Sn3Sr4O10 [I4/mmm, no. 139] was studied in DFT-PBEsol, where its mean atomic volume equals 14.0 Å3/atom.
Within DFT-PBEsol, Be4CdZn2STe6 [Cm, no. 8] (remark: doubtful) is found to have a hole effective mass m_h* harmonically averaged over directions of 0.316 mₑ.
TaAu3S3Te [R3m, no. 160] was studied in DFT-PBEsol (remark: doubtful), where its static dielectric constant ε_0 equals 8.7.
Within r2SCAN+rVV10, ZrTiSSe3 [Pm] is found to have a mean atomic volume of 23.2 Å3/atom.
Within DFT-r2SCAN, Au2TlSb [P4/mmm, no. 123] is found to have an E_form of -0.03 eV/atom.
Within rev-vdW-DF2, Bi3ScSb2Se9 [P3m1, no. 156] is found to have a theoretical minimum direct band gap of 0.217 eV.
C4H20Cl6Ir2O6 [P-1, no. 2] was studied in r2SCAN+D3(BJ)-ATM, where its theoretical minimum direct band gap equals 2.501 eV.
BeRbAs [P63/mmc, no. 194] was studied in RS-DDH, where its theoretical energy band gap equals 1.53 eV.
Within mBJ, AgYO2 [P63/mmc, no. 194] (remark: doubtful) is found to have a hole effective mass m_h* harmonically averaged over directions of 1.477 mₑ.
Within PET-OMat-S (machine-learned potential), Ta2Nb4As3Bi3 [Cm] (-1.5% biaxial strain in the (100) plane) is found to have an energy relative to the unstrained structure of 6.878 meV atom⁻¹ and an average in-plane normal stress (+ tensile, − compressive) of -3.465 GPa.
Within DFT-PBEsol, Zn2Ge2Sb3P [C2, no. 5] (remark: doubtful: the gap is so narrow that the bands may be crossed or inverted) is found to have a theoretical minimum direct band gap of 0.120 eV.
MgPbSrH6 [P3m1, no. 156] (constrained to the BaSrMgH6 lattice) was studied in DFT-PBEsol, where its polycrystalline shear modulus in the Voigt-Reuss-Hill approximation equals 20.03 GPa, its polycrystalline Young's modulus (Hill) equals 47.69 GPa, its stiffness matrix element C11 equals 60.08 GPa, its stiffness matrix element C12 equals 8.46 GPa and its stiffness matrix element C13 equals 11.10 GPa.
AuGeSb [F-43m] (+3% uniaxial strain along [110], other dimensions held) was studied in MACE-MPA-0 (machine-learned potential), where its energy relative to the unstrained structure equals 5.302 meV atom⁻¹ and its axial stress under uniaxial loading (tensile positive) equals 2.236 GPa.
Within DFT-PBEsol, Ag2HgSiSe2Te2 [Fmm2] is found to have a DOS within ~0.4 eV of E_F of 0.139 states/eV per atom.
Within MACE-MPA-0 (machine-learned potential), Ru2ReY2 [Immm, no. 71] is found to have a frequency of the lowest Γ-point optical mode (negative values denote imaginary frequencies) of 55.20 cm⁻¹.
Within LAK, Ag10AlCd [C2/m] (-2.25% biaxial strain in the (010) plane) is found to have a theoretical energy band gap of 0.00 eV.
Within DFT-PBEsol, PdRh4Si2 [R-3m, no. 166] is found to have a bulk elastic modulus of 222 GPa.
When RuSb (Pnma) is measured, the volume is 18.15 Å³/atom (diffraction). RuSb [Pnma] was studied in CHGNet 0.3.0 (machine-learned potential) (remark: doubtful: it relaxed to a cell whose proportions differ from the given one's by over 8%), where its mean atomic volume equals 18.7 Å3/atom.
Within DFT-PBEsol, MoTaCr2C4 [P2/m, no. 10] is found to have a DOS within ~0.2 eV of E_F of 0.599 states/eV per atom, a spin polarization near E_F of 38.36 %, a polycrystalline shear modulus in the Voigt-Reuss-Hill approximation of 180.4 GPa, a polycrystalline Young's modulus (Hill) of 453.1 GPa, a largest local magnetic moment (spin contribution) of 1.637 μ_B and a Poisson's ratio (Voigt–Reuss–Hill average) of 0.256.
Within HSE12s+SOC, Al5PAs3Sb [Imm2] is found to have a mean atomic volume of 23.5 Å3/atom.
InZnRbCl6 [P312, no. 149] (constrained to the CsZnInCl6 lattice) was studied in DD-r2SCANH, where its theoretical minimum direct band gap equals 7.123 eV.
GaAl3P4 [Amm2] was studied in PBEsol+D3 (remark: doubtful), where its m_e* equals 0.36 mₑ.
Within DFT-r2SCAN, Al4InNAs4 [Imm2, no. 44] is found to have a mean atomic volume of 20.9 Å3/atom.
WO3 [P-421m] (-2.4% uniaxial strain along [001], other dimensions held) was studied in DFT-PBEsol (remark: doubtful), where its hole effective mass m_h* harmonically averaged over directions equals 1.669 mₑ.
Within SOGGA, VWMoPd [P4/nmm] (remark: doubtful: it includes the strain energy of another functional's geometry) is found to have a total-energy difference E − E(ordered I4mm) of 40.13 meV atom⁻¹.
IrZr6Sb2 [P-62m, no. 189] was studied in MACE-MPA-0 (machine-learned potential) (remark: without LO-TO splitting), where its top zone-centre optical mode equals 204 cm⁻¹.
Within vdW-DF-cx, In5As2Sb3 [R3m, no. 160] is found to have an E_form of -0.09 eV/atom.
SnH3BCl5NSi [P21/m, no. 11] was studied in DFT (LDA), where its E_form equals -0.85 eV/atom.
Within DFT (LDA), Li2MgSiS2Se2 [C2, no. 5] is found to have a m_e* of 0.25 mₑ.
Experimentally, TaN (P-6m2) has a volume of 10.78 Å³/atom (diffraction). theta-tantalum mononitride [P-6m2, no. 187] was studied in DFT (LDA), where its mean atomic volume equals 10.4 Å3/atom.
Within DFT-HSE06, tetragonal strontium hafnium oxide [I4/mcm, no. 140] (+0.75% strain applied along the [110] axis) (remark: doubtful) is found to have a hole effective mass m_h* harmonically averaged over directions of 2.039 mₑ.
Within OFR2, NbBaAs2 [R-3m, no. 166] (constrained to the BaNbP2 lattice) is found to have a DOS within ~0.2 eV of E_F of 0.611 states/eV per atom and a mean magnitude of the group velocity on the Fermi surface of 3.635 10⁵ m/s.